Simulation summary

Formula, Space group, Case, Method, Remark, Computed band gap [eV], observed
trigonal ZnPb₂STe₂, P3m1, -, GGA-PBEsol, -, 0.86, -
orthorhombic GaScYN₃, Imm2, "+3% (001) biaxial strain, out-of-plane dimension fixed", GGA-PBEsol, -, 0.94, -
CaLa2HfO6, P21/c, -, GGA-PBEsol, -, 4.44, -
trigonal AlBAs₂, P3m1, using the GaBAs₂ cell parameters, HSE03, -, 0.69, -
hexagonal CaSrO₂, P6̄m2, using the BaCaO₂ cell parameters, GW (G0W0@PBE), -, 4.13, -
2H-WTe₂, P6₃/mmc, -, rev-vdW-DF2, -, 0.78, "WTe2 (6-layer polytype, Pmn21): band gap = 0.03 eV (film, doped, 2 layers, 10 K, ARPES)"
trigonal MgGeN₂, P3m1, -, mBJ, -, 1.17, "MgGeN2 (Pna21): band gap = 4.28 eV (film, optical transmittance)"
MoSeTe, -, nanosheet, optB88-vdW, doubtful: the gap is so narrow that the bands may be crossed or inverted, 0.09, -
BC2N, P2221, -, GW (G0W0@PBEsol), -, 3.53, BC2N (phase not stated): band gap = 2.0 eV
HfRuB, P-62m, on the lattice of HfFeB, GGA-PBEsol, -, 0.00, -
half-Heusler BiPtDy, -, (001) in-plane biaxial strain of +3.6%, GGA-PBEsol, -, 0.00, -
tetragonal V₄NbSi₃, I4/mcm, -, r²SCAN, -, 0.00, -
cubic Ge₅SiN₈, F4̄3m, (111) in-plane biaxial strain of +3%, HSE06@PBE, -, 2.44, -
monoclinic RbCsI₈, Pc, -, HSE06, -, 2.64, -
Ag2CaH2Cl2, P4/mmm, -, PBE+D4, -, 0.00, -
hexagonal SnGe₃Br₈, P6̄m2, -, HSE06@PBE, -, 2.32, -
ZrSi4N5, R-3m, -, r²SCAN, -, 0.00, -
orthorhombic ZrHf₃O₈, Amm2, (001) in-plane biaxial strain of +1.6%, HSE06@PBE, -, 6.10, -
tetragonal TiSnPb₂O₆, P4/mmm, -, BLYP, -, 1.32, -
GeSi3O8, C2, -, HSE06, -, 6.54, -
TaSe₂, -, "nanosheet, uniaxially strained in-plane by +2%, normal to a shortest lattice vector", GGA-PBE, -, 0.00, -
willemite-II Si₃N₄, I4̄3d, (111) in-plane biaxial strain of -1%, HSE06@PBE, -, 5.52, unstrained Si3N4 (amorphous): band gap = 5.0 eV (stoichiometric)
trigonal Ga₂BAl₃N₆, P31m, (0001) in-plane biaxial strain of -2%, HSE06@PBE, -, 5.02, -
monoclinic Al₂GaIn₃N₆, Cm, (001) in-plane biaxial strain of -2.4%, HSE06@PBE, -, 1.99, -
cubic PbGe, F4̄3m, using the PbSn cell parameters, MS2, -, 0.00, -
rhombohedral NbTaLi₂O₆, R3̄, (0001) in-plane biaxial strain of -1.5%, GGA-PBE, -, 2.83, -
MgAgAs-type NiLuSb, -, (111) in-plane biaxial strain of +3.6%, PBE0, -, 0.75, -
α-CsSO₂F, Pnma, -, GGA-PBE, -, 4.65, -
orthorhombic ZnHg₂CdTe₄, Pmm2, -1.2% uniaxial strain parallel to [001], rev-vdW-DF2, -, 0.00, -
tetragonal CoSbO₄, I4̄m2, -, GGA-PBEsol, -, 0.00, -
zinc-blende SnGe, -, (001) in-plane biaxial strain of -1.5%, GGA-PBEsol, -, 0.00, -
kotoite-type Mg₃B₂O₆, -, -, HSE06@PBE, -, 7.30, -